Calculated properties

## orthorhombic Ba₂ZnO₃ in Cmc2₁, orthorhombic
HSE06 results
calculated band gap: 3.35 eV

## cubic ordered GaP₀.₈₇₅As₀.₁₂₅ in F-43m, cubic
PBEsol results
calculated band gap: 1.31 eV

## rhombohedral ordered Ge₀.₂Si₀.₈ in R-3m, rhombohedral
PBE0 results
calculated band gap: 1.74 eV
expt.: Ge0.2Si0.8 (alloy, amorphous): optical gap 1.62 eV (film, hydrogenated (a-Si1-xGex:H), glow discharge)

## tetragonal TiNi₃Zn₂ in P4/mmm, tetragonal
r2SCAN results
calculated band gap: 0.00 eV

## orthorhombic Al₆PAs₅ in C222, orthorhombic, +1.5% (001) biaxial strain, out-of-plane dimension fixed
HSE06 results
calculated band gap: 2.07 eV

## CdZnPb2As4 in I-4, on the lattice of CdZnPb2Sb4
HSE06 results
calculated band gap: 0.00 eV

## hexagonal VFeSb in P6₃/mmc, hexagonal, uniaxial strain ∥ [1-100]: -1.5%
HSE06 results
calculated band gap: 0.00 eV

## monoclinic PbCd₂SeTe₂ in Cm, monoclinic
HSE06 results
calculated band gap: 1.93 eV

## orthorhombic CsNa₂Bi in Pmmn, orthorhombic
LDA results
remark: doubtful: the gap is so narrow that the bands may be crossed or inverted
calculated band gap: 0.05 eV

## Sn3Ge5 in P-4m2
HISS results
remark: doubtful
calculated band gap: 0.32 eV

## tetragonal YNiSiN in P4/nmm, tetragonal, fixed LaNiSiN cell
PBEsol+DMFT results
calculated band gap: 0.00 eV

## tetragonal MnZnSn in P4/nmm, tetragonal
HSE06 results
remark: not the ground state
calculated band gap: 0.00 eV

## cubic Ba₂ZnGe in Fm-3m, cubic
PBEsol+SOC results
calculated band gap: 0.00 eV

## InGaB2N4 in Amm2
HSE06 results
calculated band gap: 3.21 eV

## tetragonal GdSnC in P4/nmm, tetragonal
PBEsol results
calculated band gap: 0.00 eV

## orthorhombic In₅Sb₃Se₃ in Pmm2, orthorhombic
HSE06 results
calculated band gap: 0.56 eV

## monoclinic Ga₃AlP₃Sb in Cm, monoclinic
HSE06 results
calculated band gap: 1.35 eV

## tetragonal RhPd₅ in P4/mmm, tetragonal, biaxial ε∥ = -1%, (100) plane
PBEsol results
calculated band gap: 0.00 eV

## sinoite (Si₂N₂O), biaxial ε∥ = +0.8%, (100) plane
GW (G₀W₀@PBEsol) results
calculated band gap: 7.03 eV

## zinc-blende SiGe in F-43m, +4.5% shear strain between [001] and [110]
vdW-DF3-opt2 results
calculated band gap: 0.25 eV
expt.: Si0.5Ge0.5 (alloy, amorphous): optical gap 1.45 eV (film, hydrogenated a-Si,Ge:H, about 50 at.% Ge, glow discharge, Tauc plot)

## Nb5Ru3 in P4/mmm
HSE06 results
calculated band gap: 0.00 eV

## chalcopyrite-type ZnSnSb₂, biaxial ε∥ = +2.4%, (001) plane
PBEsol results
calculated band gap: 0.00 eV
expt.: unstrained ZnSnSb2 (I-42d): band gap 0.4 eV

## rhombohedral In₂Al₃As₃P₂ in R3m, rhombohedral
RS-DDH results
calculated band gap: 2.06 eV

## orthorhombic ordered Rb₀.₅Li₀.₅Br in Immm, orthorhombic
DD-r2SCANH results
calculated band gap: 7.30 eV

## triclinic YCuTe₂O₈ in P-1, triclinic, fixed YCuW₂O₈ cell
HSE06 results
remark: doubtful
calculated band gap: 1.17 eV

## orthorhombic Hf₂CoN in Cmcm, orthorhombic
r2SCAN results
calculated band gap: 0.00 eV

## orthorhombic CuAsTe in Pmn2₁, orthorhombic
HSE06 results
calculated band gap: 0.00 eV

## orthorhombic InGa₂AlSb₄ in Amm2, orthorhombic, biaxial ε∥ = -3%, (100) plane
HSE06 results
calculated band gap: 0.66 eV

## tetragonal Zn₂GeSiP₄ in I-4, tetragonal
PBEsol results
calculated band gap: 1.04 eV

## Cd3SeTe2 in P3m1
r2SCAN results
calculated band gap: 0.73 eV

## tetragonal MgZn₂O₃ in I-4m2, tetragonal, biaxial ε∥ = -1.5%, (110) plane
PBEsol results
calculated band gap: 1.36 eV
expt.: MgZn2O3 (alloy, P63mc): band gap 3.99 eV (film, optical transmission)

## Cs3KPt2H4 in P-4m2
WC results
calculated band gap: 1.58 eV